Computed values

With PBEsol, we obtain for MnCoNi6 (space group Pmm2, orthorhombic) a volume of 11 Å³ per atom. With rev-vdW-DF2, we obtain for ordered MoSe0.75Te1.25 (space group Pm, monoclinic) a volume of 23 Å³ per atom. Calculations on Fe2Ni (space group I4/mmm) with MACE-MPA-0 (machine-learned potential) yield a volume of 12 Å³ per atom. Calculations on InGa2AlO6 (space group R3) with PBE yield a volume of 10 Å³ per atom. With PET-OMat-S (machine-learned potential), we obtain for Sn2Ge2Se3Te3 (space group Cm) a volume of 28 Å³ per atom. Calculations on Pt2PdNiSi4 (space group Pm, monoclinic) (-2% equibiaxial strain in (100)) with PBEsol yield a volume of 14 Å³ per atom. Calculations on Cu7Al (space group R-3m) with PBEsol yield a volume of 12 Å³ per atom. Calculations on Al3As2Sb (space group C2221, orthorhombic) with r²SCAN yield a volume of 25 Å³ per atom. Calculations on Ca2SnTeO6 (space group C2/m, monoclinic) (+1.5% equibiaxial strain in (001)) with PBE yield a volume of 14 Å³ per atom. Calculations on CuO4I (space group I-42m, tetragonal) with revPBE+D3(BJ) yield a volume of 15 Å³ per atom. Experimentally, unstrained Ir (Fm-3m) has a volume of 14.15 Å³/atom (diffraction). With PBEsol, we obtain for hcp Ir (-2% equibiaxial strain in (0001)) a volume of 14 Å³ per atom. As measured, PbZrO3 (Pbam) has a volume of 14.27 Å³/atom (100 K, diffraction). With MACE-MPA-0 (machine-learned potential), we obtain for cubic PbZrO3 (space group Pm-3m) (started as Pmmm) a volume of 15 Å³ per atom. Experiment gives Al (Fm-3m) a volume of 16.41 Å³/atom (diffraction). Calculations on bcc Al with r²SCAN yield a volume of 16 Å³ per atom. In the lab, PbF4 (I4/mmm) at ambient pressure shows a volume of 14.48 Å³/atom (diffraction). With vdW-DF-cx, we obtain for PbF4 (space group I4/mmm, tetragonal) (under 8 GPa) a volume of 13 Å³ per atom. Calculations on ζ′-Ag2Ga with PBEsol yield a volume of 16 Å³ per atom. With PBE, we obtain for TiHfCN (space group P4/mmm) a volume of 11 Å³ per atom. Calculations on Li2Al2SiGe3O12 (space group P1) (+0.8% uniaxial strain along [100]) with PET-OMat-S (machine-learned potential) yield a volume of 11 Å³ per atom. With PET-MAD-S 1.6+D3(BJ) (machine-learned potential), we obtain for InGaMgO4 (space group R3m, rhombohedral) a volume of 11 Å³ per atom. With PET-MAD-S 1.6 (machine-learned potential), we obtain for InLi3H8N4 (space group I-4) a volume of 11 Å³ per atom. In experiments on CuRhO2 (R-3m), the volume is 11.71 Å³/atom (diffraction). Calculations on delafossite CuRhO2 (space group R-3m) with optB88-vdW yield a volume of 12 Å³ per atom. With PBE, we obtain for ordered Ba0.5Ca0.5VO3 (space group P4/mmm, tetragonal) (FM state) a volume of 12 Å³ per atom. Calculations on ordered Ge1.5Si1.5N4 (space group R3, rhombohedral) with PET-OMat-S (machine-learned potential) yield a volume of 11 Å³ per atom. Measurements on WSe2 (P63/mmc) find a volume of 20.26 Å³/atom (diffraction). With r²SCAN+rVV10, we obtain for 2H-WSe2 a volume of 21 Å³ per atom. As measured, SiC (P63mc) has a volume of 10.36 Å³/atom (6-layer polytype, diffraction). With EDIP (force field), we obtain for 6H-SiC (P63mc (form 2) before relaxation) a volume of 10 Å³ per atom.